We ran vdW-DF3-opt2 on BaNiF<sub>6</sub> [R-3m] (ε_[1-100] = -1%, uniaxial) and found that its calculated bandgap energy is 1.29 eV. When IrPtCuAl [F-43m] is calculated with WC, the volume per atom is 13.4 Å³ per atom. When CdSe [P21/m] (at 1.5 GPa) is calculated with r²SCAN, the volume per atom is 27.6 Å³ per atom. In the lab, CdSe (P63mc) at ambient pressure shows a volume of 28.05 Å³/atom (diffraction). We ran r²SCAN on NaYO<sub>2</sub> [P6<sub>3</sub>/mmc] (ε_[11-20] = -2%, uniaxial) and found that its volume per atom is 13.8 Å³ per atom. Measurements on unstrained NaYO2 (C2/c) find a volume of 13.62 Å³/atom (diffraction). We ran LDA on CaLaPdCu [F-43m] and found that its elastic constant C<sub>44</sub> is 26.59 GPa, its Poisson's ratio (Voigt–Reuss–Hill average) is 0.339, its polycrystalline P-wave velocity is 3.947 km s⁻¹, its v<sub>t</sub> (polycrystal) is 1.950 km s⁻¹ and its θ<sub>D</sub>^el is 234.3 K. When In2Al3AsBi4 [R3m] (on the lattice of In2Al3AsSb4) is calculated with GGA-PBEsol, the D(E) averaged from about 0.2 eV below to about 0.2 eV above E<sub>F</sub> is 0.082 states/eV per atom. When Pt<sub>2</sub>CuGa [Cmmm] is calculated with r²SCAN, the Poisson's ratio (Voigt–Reuss–Hill average) is 0.352, the polycrystalline P-wave velocity is 4.418 km s⁻¹, the v<sub>t</sub> (polycrystal) is 2.110 km s⁻¹ and the θ<sub>D</sub>^el is 293.3 K. We ran HSE03 on Zr<sub>6</sub>Ag<sub>3</sub>Al<sub>2</sub>In [Cmmm] and found that its volume per atom is 19.9 Å³ per atom. When C<sub>2</sub>ZnN<sub>2</sub>S<sub>2</sub> [P2<sub>1</sub>/c] is calculated with rVV10, the lowest q = 0 optical phonon frequency ν<sub>opt</sub> (minus sign if imaginary) is 24.55 cm^-1. When W2IrPt [P4/mmm] is calculated with r²SCAN, the D(E) averaged from about 0.2 eV below to about 0.2 eV above E<sub>F</sub> is 0.536 states/eV per atom, the ⟨v<sub>F</sub>⟩ is 5.020 10⁵ m/s, the Drude ħω_p (rms average over x, y and z) is 5.954 eV, the bare in-plane plasma frequency ω<sub>p</sub>,ab is 6.645 eV, the ħω_p,c is 4.246 eV and the (ρλ)_avg over directions is 9.533 10⁻¹⁶ Ω m². We ran N12 on TiSi<sub>4</sub>TaC<sub>6</sub> [P3m1] ((10-10) plane strained biaxially by +1.2%) and found that its volume per atom is 11.2 Å³ per atom. We ran HSE on Nb2WCN2 [Amm2] (+3% shear strain between [010] and [001]) and found that its calculated bandgap energy is 0.00 eV. We ran mTASK on Cu<sub>2</sub>CrS<sub>4</sub> [P-42m] (remark: doubtful) and found that its harmonic average of the effective mass of holes over crystal directions is 0.755 m₀. We ran HSE on IrCu<sub>2</sub> [P-3m1] and found that its lowest q = 0 optical phonon frequency ν<sub>opt</sub> (minus sign if imaginary) is 87.39 cm^-1. When MoGeO<sub>2</sub> [C2/m] ((010) plane strained biaxially by -2%) is calculated with HSE, the lowest q = 0 optical phonon frequency ν<sub>opt</sub> (minus sign if imaginary) is 75.80 cm^-1. When Zr<sub>2</sub>InN MAX phase ((0001) plane strained biaxially by -0.75%) is calculated with GGA-PBEsol, the lowest q = 0 optical phonon frequency ν<sub>opt</sub> (minus sign if imaginary) is 65.65 cm^-1. When AuNi<sub>7</sub> [Fm-3m] is calculated with AM05, the net spin moment is 0.49 Bohr magnetons per atom. We ran GGA-PBEsol on Sn<sub>3</sub>Ge<sub>3</sub>Pb<sub>2</sub> [R3m] and found that its ΔH<sub>f</sub> is 0.15 eV/atom. We ran OFR2 on Sc<sub>2</sub>HfCu [P4/mmm] and found that its D(E) averaged from about 0.2 eV below to about 0.2 eV above E<sub>F</sub> is 1.046 states/eV per atom and its ⟨v<sub>F</sub>⟩ is 2.693 10⁵ m/s. When Y2ScInN4 [Cmmm] is calculated with AM05, the effective mass of electrons is 0.26 m₀. We ran WC on Sc<sub>4</sub>Zr<sub>2</sub>ZnGaC<sub>2</sub> [I4/mmm] (remark: doubtful: it includes the strain energy of another functional's geometry) and found that its energy of mixing ΔE<sub>mix</sub> (reference states: Sc<sub>2</sub>ZrGaC and Sc<sub>2</sub>ZrZnC, both in space group P4/mmm) is -12.31 meV atom⁻¹. When ScPdGe [P-62m] is calculated with r²SCAN, the volume per atom is 17.1 Å³ per atom. When Hf<sub>2</sub>N<sub>2</sub>Se [P6<sub>3</sub>/mmc] ((0001) plane strained biaxially by -0.75%) is calculated with r²SCAN (remark: without LO-TO splitting), the highest optical phonon frequency at Γ is 639 cm^-1. We ran vdW-DF2 on Ta<sub>2</sub>VIr<sub>3</sub>Rh<sub>3</sub>Zn<sub>3</sub> [Imm2] and found that its D(E) averaged from about 0.4 eV below to about 0.4 eV above E<sub>F</sub> is 0.526 states/eV per atom and its energy of mixing ΔE<sub>mix</sub> (reference states: TaIrRhZn and VIrRhZn, both in space group I-4m2) is 1.006 meV atom⁻¹. When CaZn4SeTe4 [Imm2] is calculated with r2SCAN+D3(BJ), the lowest q = 0 optical phonon frequency ν<sub>opt</sub> (minus sign if imaginary) is 15.73 cm^-1, the average high-frequency dielectric constant is 6.767 and the polarization-averaged long-wavelength refractive index is 2.601. When TiCu<sub>2</sub>Al<sub>3</sub> [Pm] is calculated with GGA-PBEsol, the D(E) averaged from about 0.2 eV below to about 0.2 eV above E<sub>F</sub> is 0.385 states/eV per atom, the polycrystalline shear modulus in the Voigt-Reuss-Hill approximation is 63.36 GPa, the modulus of elasticity (Hill average) is 161.8 GPa, the Drude ħω_p (rms average over x, y and z) is 4.743 eV, the (ρλ)_avg over directions is 13.31 10⁻¹⁶ Ω m² and the Poisson's ratio (Voigt–Reuss–Hill average) is 0.277. We ran r²SCAN on AlGa<sub>3</sub>Se<sub>4</sub> [C2] (remark: without LO-TO splitting) and found that its highest optical phonon frequency at Γ is 383 cm^-1. We ran LDA on FeCu4S4 [I-42m] (+2% uniaxial strain along [001]) and found that its net spin moment is 0.44 Bohr magnetons per atom. We ran r²SCAN on Rh2O3(II)-type Ga<sub>2</sub>O<sub>3</sub> ((100) plane strained biaxially by +1%) and found that its calculated bandgap energy is 3.14 eV. When unstrained Ga2O3 (monoclinic, C2/m) is measured, the band gap is 4.9 eV. When BaSr<sub>2</sub>MgTe<sub>4</sub> [P2/m] is calculated with GGA-PBEsol, the v<sub>t</sub> (polycrystal) is 1.990 km s⁻¹ and the θ<sub>D</sub>^el is 201.3 K. When AuSbO<sub>4</sub> [C2/c] is calculated with r2SCAN+rVV10 (remark: doubtful), the harmonic average of the effective mass of holes over crystal directions is 4.038 m₀. When CaF<sub>2</sub> [Pnma] is calculated with B3PW91 (remark: doubtful: it includes the strain energy of another functional's geometry), the ΔE vs. fluorite phase is 57.03 meV atom⁻¹.